[PET-OMat-S (machine-learned potential)] fluorite TiO2 (space group Fm-3m) (remark: without LO-TO splitting): highest phonon wavenumber at q = 0 (without LO–TO splitting) = 549 cm⁻¹; vs measured: TiO2 (rutile, P42/mnm): highest zone-centre phonon 24.78 THz (B2g mode, Raman scattering)
[DFT-LDA] ZnCd3Te2Se2 (space group Cmm2), uniaxially strained by +1.5% along [010], zero transverse strain: average distance from each atom to its closest neighbor = 2.571 Å, shortest Cd–neighbor distance in the first coordination shell = 2.645 Å, longest Cd bond length in the first coordination shell = 2.767 Å
[PET-MAD-S 1.6 (machine-learned potential)] ThPt2Si2 (space group I4/mmm), -1.2% biaxial strain in the (100) plane: E_strain = 4.371 meV/atom, half-trace of the in-plane stress tensor (compression negative) = -3.316 GPa
[GGA-PBEsol] InScTe2H2 (space group Pmm2), at the lattice parameters of ScGaTe2H2: average distance from each atom to its closest neighbor = 2.249 Å, average of the 2 shortest interatomic distances from the In site = 1.910 Å
[MACE-MPA-0 (machine-learned potential)] GaInTe2 (space group C2/m): heat of formation = -0.29 eV/atom
[GGA-PBEsol] LiCo2S2O2 (space group Cm), +2.4% biaxial strain in the (001) plane, other dimensions held (remark: doubtful): density of electronic states g(E) within roughly 0.4 eV on either side of the Fermi level = 0.598 states/eV per atom
[PET-MAD-S 1.6 (machine-learned potential)] NbN (space group Fm-3m): bulk modulus B = 251 GPa; vs measured: bulk modulus 348 GPa
[GGA-PBEsol] Ge3C5 (space group Cm), under 1.5 GPa (remark: doubtful: the gap is so narrow that the bands may be crossed or inverted): calculated bandgap energy = 0.02 eV
[GGA-PBEsol] ZrHf2Sr3O9 (space group P4/mmm): conduction-band effective mass = 0.50 m0
[r²SCAN] MoW (space group Ama2) (remark: doubtful): density of electronic states g(E) within roughly 0.2 eV on either side of the Fermi level = 0.379 states/eV per atom
[LDA (VWN)] In2Cu3Ni3 (space group R-3m): calculated bandgap energy = 0.00 eV
[rSCAN] RbO (space group Fm-3m) (remark: doubtful: it includes the strain energy of another functional's geometry): total-energy difference E − E_P-62m = 685.7 meV/atom